In the lab, Rb(H2SeO3)(HSeO3) (P212121) shows an optical gap of 4.84 eV (single crystal, 293 K, optical absorption edge).
Q: What does HSE06 hybrid DFT give for Rb(H2SeO3)(HSeO3) (space group P212121)?
A: The theoretical smallest direct gap is 5.83 eV.

Experimentally, Tl6SI4 (P4/mnc) has a band gap of 2.04 eV (direct).
Q: What does r2SCANh give for Tl6SI4 (space group P4/mnc) (on the r2SCAN+rVV10 structure)?
A: The theoretical smallest direct gap is 2.22 eV.

Experimentally, NaBr (Fm-3m) has a band gap of 7.5 eV (NaCl structure, approximate value).
Q: What does QSGW with the vertex give for B1 sodium bromide (on the r2SCAN+rVV10 structure)?
A: The theoretical smallest direct gap is 7.40 eV.

Experiment gives HgGdCsSe3 (Cmcm) a band gap of 2.53 eV (orthorhombic, single crystal, (001) face).
Task: estimate the CAM-B3LYP result for HgGdCsSe3 (space group Cmcm, no. 63) (on the r2SCAN+rVV10 structure).
Answer: theoretical smallest direct gap 4.86 eV

Experiment gives Mn2O3 (ζ, perovskite, P-1) a band gap of 0.45 eV (direct).
Task: estimate the SCAN result for orthorhombic bixbyite manganic oxide.
Answer: theoretical smallest direct gap 0.83 eV

Measurements on CuGaS2 (I-42d) find a band gap of 2.4 eV (chalcopyrite).
Task: estimate the DFT (PBE) result for chalcopyrite copper thiogallate.
Answer: theoretical smallest direct gap 0.65 eV

In the lab, SrIn2O4 (Pnma) shows a band gap of 3.6 eV (tunnel structure).
Task: estimate the DFT (PBE) result for SrIn2O4 (space group Pnma).
Answer: theoretical smallest direct gap 1.87 eV

Q: What does r2SCAN meta-GGA give for BaKB5O9 (space group P21/c, no. 14)?
A: The theoretical smallest direct gap is 5.65 eV.